Formula, Symmetry, Functional, Result, observed
Bi3Al2Te3I3Br6, Cm, r2SCAN+D4, formation enthalpy -0.77 eV/atom, -
MnFe, P4/mmm, DFT-r2SCAN, formation enthalpy 0.06 eV/atom, -
GdAu, Cmcm, DFT-r2SCAN, maximum local magnetic moment 7.14 μB; magnetisation μ_0M 0.00 T; unsigned degree of spin polarisation at E_F 0.0 %; min(E_non-FM) − E_FM -16 meV per magnetic atom, -
Na3BiSnO5, C2/m, DFT-r2SCAN, cell volume per atom 13.6 Å³ per atom, -
PbMnO(BO3), Pnma, r2SCAN+U, maximum local magnetic moment 3.33 μB; magnetisation μ_0M 0.53 T; min(E_non-FM) − E_FM 4 meV per magnetic atom, -
zinc-blende mercury(II) selenide (100), -, DFT-PBE, specific surface energy 0.10 J/m^2, -
Mn2Au, "I4/mmm, no. 139", DFT-r2SCAN, cell volume per atom 15.6 Å³ per atom, volume = 15.76 Å³/atom (diffraction)
dipotassium hexafluoronickelate (K2NiF6), "Fm-3m, no. 225", r2SCAN+U, mass per unit volume 3.21 g/cm³; ΔE vs. competing phases -104 meV/atom, -
thallium monofluoride (TlF), "I4/m, no. 87", r2SCAN+rVV10, cell volume per atom 24.0 Å³ per atom, TlF (Pma2): volume = 20.52 Å³/atom (diffraction)
NaLiZnSi, "F-43m, no. 216", DFT-r2SCAN, cell volume per atom 15.8 Å³ per atom, -
LiCu3Si, Cmcm, DFT-r2SCAN, mass per unit volume 6.50 g/cm³; ΔE vs. competing phases 32 meV/atom; atomisation energy per atom 3.74 eV/atom; D(E_F) 0.23 per eV per atom, -
HgAl2S4, I-4, DFT-PBE, mass per unit volume 3.88 g/cm³; ΔE vs. competing phases -26 meV/atom; atomisation energy per atom 3.59 eV/atom, "density = 4.11 g/cm³ (tetragonal, chalcopyrite type, X-ray density)"
NaGaTe2, "I4/mcm, no. 140", HSEsol, computed bandgap energy 0.82 eV, -
LaRhTe, "Pnma, no. 62", DFT-r2SCAN, ratio of the DOS at E_F to the average DOS on the emptier side 0.060; emptier-side mean DOS ⟨N(E)⟩ 0.47 per eV per atom, -
Na2Pt, "P6/mmm, no. 191", DFT-PBE, cell volume per atom 19.4 Å³ per atom, -
Mn2Au3, I4/mmm, DFT-r2SCAN, cell volume per atom 16.7 Å³ per atom, -
WBr2Cl, "Fddd, no. 70", r2SCAN+U, largest altermagnetic band splitting 0.20 eV; avg. altermagnetic splitting ΔE_avg 0.049 eV; E(lowest non-altermagnetic order) − E(lowest altermagnetic order) 5.1 meV per magnetic atom, -
BaAl4Se7, "Pc, no. 7", r2SCANh, net magnetization 0.00 Bohr magnetons per atom, -
cubic perovskite SrTaO3, Pm-3m, DFT-PBEsol, net magnetization 0.00 Bohr magnetons per atom, -
iridarsenite (iridium diarsenide), -, r2SCAN+rVV10, computed bandgap energy 0.92 eV, "optical gap = 1.0 eV (arsenopyrite type, powder, 298 K, approximate value, diffuse reflectance)"
SrHg2Ge2, "I4/mmm, no. 139", DFT-r2SCAN, mass per unit volume 8.56 g/cm³; atomisation energy per atom 2.38 eV/atom; D(E_F) 0.169 per eV per atom, -
Y2PtSi2, "P63/mmc, no. 194", DFT-r2SCAN, mass per unit volume 6.72 g/cm³; ΔE vs. competing phases 166 meV/atom; atomisation energy per atom 5.62 eV/atom; D(E_F) 0.42 per eV per atom, -
K2WF7, P1, r2SCAN+U, mass per unit volume 3.72 g/cm³; ΔE vs. competing phases 20 meV/atom, -
gadolinium orthoborate (GdBO3), "P21/c, no. 14", r2SCAN+rVV10, mass per unit volume 6.12 g/cm³; ΔE vs. competing phases 33 meV/atom; atomisation energy per atom 7.16 eV/atom, -
ordered In0.8Ga0.2P, "C2, no. 5", DFT-r2SCAN, net magnetization 0.00 Bohr magnetons per atom, -
BiMnS2I, "R3m, no. 160", DFT-HSE06, redshift of the HSE06 gap E_g upon FM alignment of the moments 0.15 eV; FM-state bandgap (HSE06) 1.61 eV, -
KTcOF3, "Cmcm, no. 63", DFT-r2SCAN, computed direct band gap 1.18 eV, -
CuZr4S8, "F-43m, no. 216", DFT-PBE, computed bandgap energy 0.00 eV, -
Be2MnF6, "I-42m, no. 121", DFT-PBE, computed bandgap energy 3.57 eV, -
C3Se2Cl4, "P21/m, no. 11", r2SCAN+D4, formation enthalpy -0.02 eV/atom, -
BaAgTlC3S2, "P-3m1, no. 164", r2SCAN+rVV10, cell volume per atom 21.1 Å³ per atom, -
Sr2CuPtO5, "Cmmm, no. 65", DFT-r2SCAN, formation enthalpy -1.75 eV/atom, -